## rhombohedral MgSO3·6H2O (space group R3)
r2SCAN+rVV10 results
Mg-projected mean phonon frequency: 315 cm^-1
H-projected mean phonon frequency: 1685 cm^-1
S-projected mean phonon frequency: 483 cm^-1
O-projected mean phonon frequency: 416 cm^-1

## monoclinic Y2MoO6
DFT-r2SCAN results
Y-projected mean phonon frequency: 182 cm^-1
Mo-projected mean phonon frequency: 285 cm^-1
O-projected mean phonon frequency: 436 cm^-1

## monoclinic CaFeO2Cl (space group C2/m)
r2SCAN+U results
Ca-projected mean phonon frequency: 202 cm^-1
Fe-projected mean phonon frequency: 258 cm^-1
O-projected mean phonon frequency: 430 cm^-1
Cl-projected mean phonon frequency: 147 cm^-1

## BaCuTeO6 (space group P312)
DFT-r2SCAN results
Ba-projected mean phonon frequency: 92 cm^-1
Cu-projected mean phonon frequency: 287 cm^-1
Te-projected mean phonon frequency: 234 cm^-1
O-projected mean phonon frequency: 429 cm^-1

## tetragonal KRh2As2 (space group I4/mmm)
DFT-r2SCAN results
K-projected mean phonon frequency: 109 cm^-1
Rh-projected mean phonon frequency: 174 cm^-1
As-projected mean phonon frequency: 182 cm^-1

## tetragonal RaFe2Se4 (space group I4/m)
r2SCAN+rVV10 results
Ra-projected mean phonon frequency: 44 cm^-1
Fe-projected mean phonon frequency: 218 cm^-1
Se-projected mean phonon frequency: 136 cm^-1

## rhombohedral Ti2Fe3Sb2 (space group R3m)
DFT-r2SCAN results
Ti-projected mean phonon frequency: 222 cm^-1
Fe-projected mean phonon frequency: 219 cm^-1
Sb-projected mean phonon frequency: 158 cm^-1

## orthorhombic AuAl (space group Pnma)
DFT-r2SCAN results
Au-projected mean phonon frequency: 82 cm^-1
Al-projected mean phonon frequency: 245 cm^-1

## triclinic Zn(AsF6)2 (space group P-1)
r2SCAN+rVV10 results
Zn-projected mean phonon frequency: 179 cm^-1
As-projected mean phonon frequency: 347 cm^-1
F-projected mean phonon frequency: 360 cm^-1

## CaFe2O4-type BaHo2O4
DFT-r2SCAN results
Ba-projected mean phonon frequency: 115 cm^-1
Ho-projected mean phonon frequency: 140 cm^-1
O-projected mean phonon frequency: 370 cm^-1

## tetragonal ReNCl4 (space group I4)
r2SCAN+rVV10 results
Re-projected mean phonon frequency: 160 cm^-1
N-projected mean phonon frequency: 582 cm^-1
Cl-projected mean phonon frequency: 196 cm^-1

## rhombohedral Mg3RuO6 (space group R-3)
DFT-r2SCAN results
Mg-projected mean phonon frequency: 293 cm^-1
Ru-projected mean phonon frequency: 264 cm^-1
O-projected mean phonon frequency: 425 cm^-1

## stannite-type Cu2MnGeTe4
r2SCAN+rVV10 results
Cu-projected mean phonon frequency: 130 cm^-1
Mn-projected mean phonon frequency: 154 cm^-1
Ge-projected mean phonon frequency: 174 cm^-1
Te-projected mean phonon frequency: 114 cm^-1

## rock-salt LuBi
r2SCAN+rVV10 results
Lu-projected mean phonon frequency: 89 cm^-1
Bi-projected mean phonon frequency: 90 cm^-1

## monoclinic YCu3V4O12 (space group C2/m)
r2SCAN+U results
Y-projected mean phonon frequency: 137 cm^-1
Cu-projected mean phonon frequency: 200 cm^-1
V-projected mean phonon frequency: 290 cm^-1
O-projected mean phonon frequency: 418 cm^-1

## Mn2Os(CN)6 (space group P-31m)
DFT-r2SCAN results
Mn-projected mean phonon frequency: 160 cm^-1
Os-projected mean phonon frequency: 169 cm^-1
C-projected mean phonon frequency: 749 cm^-1
N-projected mean phonon frequency: 557 cm^-1

## orthorhombic Sr4RhNbO8 (space group Cmmm)
DFT-r2SCAN results
Sr-projected mean phonon frequency: 132 cm^-1
Rh-projected mean phonon frequency: 266 cm^-1
Nb-projected mean phonon frequency: 272 cm^-1
O-projected mean phonon frequency: 395 cm^-1

## tetragonal Cd4ZnO5 (space group I4)
DFT-r2SCAN results
Cd-projected mean phonon frequency: 133 cm^-1
Zn-projected mean phonon frequency: 149 cm^-1
O-projected mean phonon frequency: 329 cm^-1

## tetragonal BaIr2P2 (space group I4/mmm)
DFT-r2SCAN results
Ba-projected mean phonon frequency: 78 cm^-1
Ir-projected mean phonon frequency: 132 cm^-1
P-projected mean phonon frequency: 304 cm^-1

## monoclinic C4H3AgN2O (space group P2_1/c)
r2SCAN+rVV10 results
Ag-projected mean phonon frequency: 88 cm^-1
C-projected mean phonon frequency: 885 cm^-1
O-projected mean phonon frequency: 464 cm^-1
N-projected mean phonon frequency: 707 cm^-1
H-projected mean phonon frequency: 1688 cm^-1

## tetragonal Sr2Ti2As2OF2 (space group I4/mmm)
DFT-r2SCAN results
phonon band center: 215 cm^-1
Debye temperature from the mean lattice vibrational frequency: 413 K
width of the largest phonon bandgap: 79 cm^-1
zero-point energy: 40.1 meV atom⁻¹
gravimetric heat capacity at constant volume (298 K): 0.425 J/(g K)

## Chevrel-phase Mo3Te4
DFT-r2SCAN results
Mo-projected mean phonon frequency: 191 cm^-1
Te-projected mean phonon frequency: 113 cm^-1

## perovskite CaIrO3
DFT-r2SCAN results
phonon band center: 336 cm^-1
Debye temperature from the mean lattice vibrational frequency: 645 K
width of the largest phonon bandgap: 6 cm^-1
zero-point energy: 62.6 meV atom⁻¹
gravimetric heat capacity at constant volume (298 K): 0.350 J/(g K)
measured: CaIrO3 (Cmcm): Debye temperature 433 K (polycrystal, calorimetric, Cp/T against T^2 below 14 K)

## hexagonal DyAgSn (space group P6_3mc)
DFT-r2SCAN results
Dy-projected mean phonon frequency: 96 cm^-1
Ag-projected mean phonon frequency: 104 cm^-1
Sn-projected mean phonon frequency: 125 cm^-1

## tetragonal CaBiSe2F (space group P4/nmm)
r2SCAN+rVV10 results
Ca-projected mean phonon frequency: 172 cm^-1
Bi-projected mean phonon frequency: 83 cm^-1
Se-projected mean phonon frequency: 120 cm^-1
F-projected mean phonon frequency: 246 cm^-1

## hexagonal K3Mo2O7Br (space group P6_3/mmc)
DFT-r2SCAN results
K-projected mean phonon frequency: 103 cm^-1
Mo-projected mean phonon frequency: 286 cm^-1
O-projected mean phonon frequency: 412 cm^-1
Br-projected mean phonon frequency: 71 cm^-1

## hexagonal YCuIn (space group P-62m)
DFT-r2SCAN results
Y-projected mean phonon frequency: 131 cm^-1
Cu-projected mean phonon frequency: 132 cm^-1
In-projected mean phonon frequency: 112 cm^-1

## tetragonal SrPd2Si2 (space group I4/mmm)
DFT-r2SCAN results
Sr-projected mean phonon frequency: 129 cm^-1
Pd-projected mean phonon frequency: 110 cm^-1
Si-projected mean phonon frequency: 256 cm^-1

## cubic ZnBe3Te4 (space group P-43m)
DFT-r2SCAN results
Zn-projected mean phonon frequency: 154 cm^-1
Be-projected mean phonon frequency: 416 cm^-1
Te-projected mean phonon frequency: 119 cm^-1

## Ba3AlP3 (space group Cmce)
r2SCAN+rVV10 results
Ba-projected mean phonon frequency: 80 cm^-1
Al-projected mean phonon frequency: 293 cm^-1
P-projected mean phonon frequency: 210 cm^-1

## trigonal Sr5Ta4O15 (space group P-3c1)
DFT-r2SCAN results
Sr-projected mean phonon frequency: 134 cm^-1
Ta-projected mean phonon frequency: 186 cm^-1
O-projected mean phonon frequency: 424 cm^-1

## monoclinic C5H4CoNO3P (space group P2_1/c)
r2SCAN+rVV10 results
N-projected mean phonon frequency: 740 cm^-1
H-projected mean phonon frequency: 1674 cm^-1
Co-projected mean phonon frequency: 212 cm^-1
C-projected mean phonon frequency: 852 cm^-1
P-projected mean phonon frequency: 614 cm^-1
O-projected mean phonon frequency: 488 cm^-1